First-principles data

ThNCl (R-3m, No. 166) by SevenNet-0 (machine-learned potential) -> volume per atom 24.2 Å³ per atom
CuInS$_{2}$ (Pmn2$_{1}$, No. 31) by PET-OMAD-S (machine-learned potential) (remark: without LO-TO splitting) -> ω$_{max}$(Γ) 347 cm⁻¹; vs lab value: CuInS2 (I-42d): highest zone-centre phonon = 328 cm⁻¹ (infrared spectroscopy)
half-Heusler CoNbSb by HISS -> theoretical VBM–CBM gap 0.00 eV
ordered In$_{0.5}$Al$_{0.5}$P$_{0.75}$As$_{0.25}$ (P-4m2, No. 115), under uniaxial strain of +1.5% in the [110] direction by HSE06 -> unit-cell parameter a 4.073 Å, cell parameter along the c axis 11.42 Å, ρ 3.959 g/cm^3, avg. NN distance r$_{NN}$ 2.464 Å, minimum first-shell coordination distance d$_{min}$ of Al 2.403 Å, first-shell Al bond distance (max.) 2.413 Å
Hf3ZrCN2 (I4mm) by AM05 -> volume per atom 13.4 Å³ per atom
AuAsTe$_{4}$ (C2/m, No. 12), under 4.5 GPa pressure by r2SCAN -> electronic density of states near the Fermi level (within about 0.2 eV) 0.439 states/eV per atom
LiNbO3-type ZnSnO$_{3}$, under uniaxial strain of +2.25% in the [0001] direction by SevenNet-l3i5 (machine-learned potential) -> energy difference ΔE with respect to the unstrained lattice 3.196 meV atom⁻¹, uniaxial stress σ (positive in tension) 3.915 GPa
NaCa$_{2}$TaO$_{5}$ (Immm, No. 71) by HSE06 -> theoretical minimum direct band gap 4.904 eV, directionally averaged hole effective mass (harmonic mean) 1.898 mₑ, Voigt–Reuss–Hill shear modulus 49.58 GPa, aggregate Young's modulus Y (VRH) 130.6 GPa, Poisson's ratio ν$_{H}$ in the Hill approximation 0.317, longitudinal sound velocity v$_{l}$ (polycrystalline) 6.222 km s⁻¹